SrMg6Al2 (P4/mmm), +1.5% biaxial strain in the (001) plane | r2SCAN meta-GGA | volume per atom 24 A^3/atom
Mg4TeSeS10 (P-1), at 2 GPa | DFT (PBEsol) | volume per atom 20 A^3/atom
K3NiO2 (P42/mnm), -2% biaxial strain in the (110) plane | PET-OMat-S (machine-learned potential) | volume per atom 21 A^3/atom; vs lab value: unstrained K3NiO2 (P41212): volume = 21.34 Å³/atom (diffraction)
WNi7 (Fm-3m), +2.4% uniaxial strain along [111] | DFT (PBEsol) | volume per atom 11 A^3/atom